{"compound": "CaF2", "space_group": "Pnma", "method": "SevenNet-0+D3(BJ) (machine-learned potential)", "V/N [Å³ per atom]": 12.5, "measured": "CaF2 (Fm-3m): volume 13.59 Å³/atom (diffraction)"}
{"compound": "spinel Y2CdSe4", "space_group": "Fd-3m, no. 227", "method": "DFT-PBE", "V/N [Å³ per atom]": 29.3}